Simulation summary

At the revPBE level, NiCdSn8 (C222, No. 21) shows a formation energy of 0.04 eV/atom. At the LDA level, InAlSeTe (P3m1, No. 156) (keeping the InGaSeTe lattice) shows a theoretical lowest direct bandgap of 0.275 eV. In the lab, CuSbSe2 (Pnma) shows a formation enthalpy of -98.4 kJ/mol (at 298 K, by electromotive force measurements). According to GGA-PBE, CuSbSe2 (R3m, No. 160) has a formation energy of -0.02 eV/atom. According to HSE06@PBE, Na2GeO3 (Cmc21, No. 36) has a theoretical Eg of 4.85 eV. According to LDA, ScVSe2Te2 (P-6m2, No. 187) ((0001) in-plane biaxial strain of +1%) has a N(E) within ~0.2 eV of EF of 0.582 states/eV per atom, a spin polarization near the Fermi level of -26.81 % and a largest single-site spin moment (m_max) of 0.996 μ_B. At the GGA-PBEsol level, TlIn (R-3m, No. 166) shows a mean atomic volume of 26.7 Å³ per atom. According to LDA, Sn3Ge2 (P4/mbm) (+1% uniaxial strain along [110], other dimensions held) has a N(E) within ~0.2 eV of EF of 0.474 states/eV per atom, a ΔE vs. the undeformed cell of 0.607 meV per atom and an applied uniaxial stress (σ > 0 for tension) of 0.856 GPa. When La2S3 (γ, Th3P4-defect structure, I-43d) is measured, the optical gap is 2.9 eV. According to r²SCAN, α-La2S3 has a theoretical lowest direct bandgap of 1.180 eV. At the rev-vdW-DF2 level, TaMoSe2Te2 (P-6m2, No. 187) (+1.2% strain applied along the [1-100] axis) shows a N(E) within ~0.2 eV of EF of 0.577 states/eV per atom, a ΔE vs. the undeformed cell of 1.258 meV per atom and an applied uniaxial stress (σ > 0 for tension) of 1.454 GPa. At the SevenNet-l3i5 (machine-learned potential) level, MoSn2 (P6222) (-1.6% biaxial strain in the (0001) plane) shows a lowest ω_opt(Γ) (< 0 if imaginary) of -79.96 cm-1. According to PET-OMAD-S+D3(BJ) (machine-learned potential), WMo3S8 (P-6m2) has a mean atomic volume of 16.3 Å³ per atom. At the GGA-PBE level, FeB-type HfSi (Pnma, No. 62) (-3% biaxial strain parallel to (001), zero out-of-plane strain) shows an average nearest-neighbor distance ⟨dNN⟩ of 2.528 Å, a shortest Si–X distance (X in the first shell) of 2.411 Å and a largest Si–ligand distance in the first coordination shell of 2.839 Å. Experimentally, MgIn2S4 (Fd-3m) has a volume of 21.80 Å³/atom (diffraction). According to PET-OMat-S (machine-learned potential), MgIn2S4 (Fd-3m, No. 227) has a mean atomic volume of 23.1 Å³ per atom. According to GGA-PBEsol, AlBN2 (P-4m2, No. 115) ((001) in-plane biaxial strain of -3.6%) has a me* of 0.50 m₀. According to GGA-PBE, a two-dimensional crystal of PbBr2 has an EA of 4.29 eV. According to GGA-PBEsol, a two-dimensional crystal of HfO2 (biaxial in-plane strain ε = +2.4%) has a ΔE vs. the undeformed cell of 21.45 meV per atom and an average in-plane stress (tensile positive) of 4.562 N/m. According to GGA-PBE, Na2CrFeF6 (C2/m) (-1% biaxial strain in the (001) plane) has a mean atomic volume of 12.3 Å³ per atom. According to MACE-MPA-0 (machine-learned potential), B20 CoGe (P213, No. 198) has a relative energy E_rel (reference: C2/m structure) of 14.65 meV per atom. According to CHGNet 0.3.0 (machine-learned potential), SnGeO4 (Cmmm) (+0.5% uniaxial strain along [100]) has a mean atomic volume of 11.2 Å³ per atom. At the GGA-PBE level, Hf5SiN8 (R-3m, No. 166) shows a volumetric mass density of 9.773 g/cm³, an average nearest-neighbor distance ⟨dNN⟩ of 2.046 Å, a lattice parameter a of 6.362 Å, a c-axis length of 15.02 Å and an average distance from the Hf site to its first coordination shell of 2.148 Å. Experimentally, CdSe (P63mc) has a volume of 28.05 Å³/atom (diffraction). According to revPBE+D3(BJ), wurtzite CdSe (P63mc, No. 186) has a mean atomic volume of 28.6 Å³ per atom. At the GW (G₀W₀@PBEsol) level, KNbO3 (Pm-3m, No. 221) shows a theoretical Eg of 2.60 eV. At the GGA-PBEsol level, Li2TaNbO6 (R3) (-1.5% biaxial strain in the (0001) plane) shows a strain perpendicular to the (0001) plane of 0.550 %. According to GGA-PBEsol, Si3C2Ge (Imm2, No. 44) (+1.6% strain applied along the [100] axis) (remark: doubtful) has a ΔE vs. the undeformed cell of 1.836 meV per atom. According to GGA-PBE, HfWC2 (R-3m, No. 166) (+2% strain applied along the [1-100] axis) has a mean lateral strain ε_lat of -0.456 %. At the GGA-PBE level, Pd2FeNiO4 (C2/m, No. 12) shows a N(E) within ~0.2 eV of EF of 0.724 states/eV per atom, a spin polarization near the Fermi level of -24.04 % and a largest single-site spin moment (m_max) of 1.166 μ_B. According to GGA-PBEsol, A-type Eu2O3 (P-3m1) has a N(E) within ~0.2 eV of EF of 1.636 states/eV per atom, a spin polarization near the Fermi level of 100 % and a largest single-site spin moment (m_max) of 6.046 μ_B. At the WC level, SiGe (P3m1, No. 156) (+1.5% biaxial strain parallel to (0001), zero out-of-plane strain) shows a theoretical lowest direct bandgap of 0.683 eV. At the r²SCAN level, ZrNb5N6 (Cmmm) (at 9 GPa) shows a lattice parameter a of 4.382 Å, a length of lattice vector b of 13.25 Å, a c-axis length of 4.410 Å, a volumetric mass density of 8.297 g/cm³, an average nearest-neighbor distance ⟨dNN⟩ of 2.171 Å and a shortest N–X distance (X in the first shell) of 2.147 Å. At the HSE06@PBE level, Ba2PbO4 (Pbam) (on the lattice of Sr2PbO4) shows a theoretical lowest direct bandgap of 3.269 eV. In the lab, NbRu (P4/mmm) shows a volume of 15.88 Å³/atom (diffraction). At the GGA-PBEsol level, NbRu (P4/mmm, No. 123) shows a mean atomic volume of 15.5 Å³ per atom. At the LDA level, gamma′-Ni2Fe2N (remark: doubtful: it includes the strain energy of another functional's geometry) shows a formation energy of -0.16 eV/atom.